formula  space group  case  functional  remark  cell volume per atom [Å3/atom]  experiment
Mg4HgPbSe4Te2  Cm  +3% biaxial strain in the (010) plane  GGA-PBEsol  -  31.0  -
ordered In0.5Ga0.5As  P3m1  -  MACE-MPA-0 (machine-learned potential)  -  26.9  -
T′-La2CuO4  I4/mmm  -  GGA-PBEsol  -  14.0  La2CuO4 (Cmce): volume 13.63 Å³/atom (diffraction)
NbPdSi  Pnma  +2% uniaxial strain along [100]  PET-MAD-S 1.6 (machine-learned potential)  -  15.2  -
barium tin tungsten sulfide (Ba2SnWS6)  Pmn2_1  -  SevenNet-l3i5 (machine-learned potential)  doubtful: it relaxed to a cell whose proportions differ from the given one's by over 8%  25.6  -
intermetallic Rb2KHg3Bi2  R-3m  -  MACE-MPA-0 (machine-learned potential)  -  39.9  -
neptunium monophosphide (NpP)  Fm-3m  -  HSE  -  22.6  -
C2H4Bi4  Cc  -  PET-MAD-S 1.6+D3(BJ) (machine-learned potential)  -  20.8  -
Cr2Ga2S5  P63/mmc  -  r2SCAN+rVV10  -  19.4  -
intermetallic NbCo3NiAg  Cm  Cm-ordered, unlike-pair fraction 42%  MACE-MPA-0 (machine-learned potential)  -  12.8  -
intermetallic RhCu7  P-6m2  at 7.5 gigapascals  MACE-MPA-0 (machine-learned potential)  -  12.9  -
indium silver cobalt antimonide (In3Ag2Co2Sb3)  P3m1  uniaxial [1-100] strain of -3.6%  rev-vdW-DF2  -  22.0  -
hafnium digermanide (HfGe2)  Cmcm  -  SevenNet-0 (machine-learned potential)  -  18.2  volume 18.03 Å³/atom (diffraction)
tetragonal bismuth oxybromide  -  -  r2SCAN+D3(BJ)  -  20.9  volume 20.64 Å³/atom (diffraction)
intermetallic Pd2In3  P-3m1  -2.4% isotropic strain within the (0001) plane  r²SCAN  -  19.4  -
ScRh4Ga3  R-3m  -  HSE  -  14.1  -
BaSrMgS2I2  I4mm  -  HSE  -  30.8  -
ZrW2MoSi4  C2/m  -  PET-OMat-S (machine-learned potential)  -  15.7  -
VSi2C3  Cmc2_1  Cmc21-ordered, unlike-pair fraction 33%  SevenNet-l3i5 (machine-learned potential)  -  10.6  -
Y4InGaN2  P-6m2  -  PET-OMat-S (machine-learned potential)  -  20.6  -
Cd3Zn3SeTe5  P3m1  -  Stillinger-Weber (force field)  -  30.0  -
Sn3HfSSe7  Cm  -  optB88-vdW  -  26.8  -
Au2In3Sb2  Fmm2  at 4 GPa  GGA-PBEsol  -  21.6  -
silicon diselenide (SiSe2)  P-3m1  +0.75% isotropic strain within the (0001) plane  HSE06+D3  -  21.8  unstrained SiSe2 (Ibam): volume 28.28 Å³/atom (diffraction)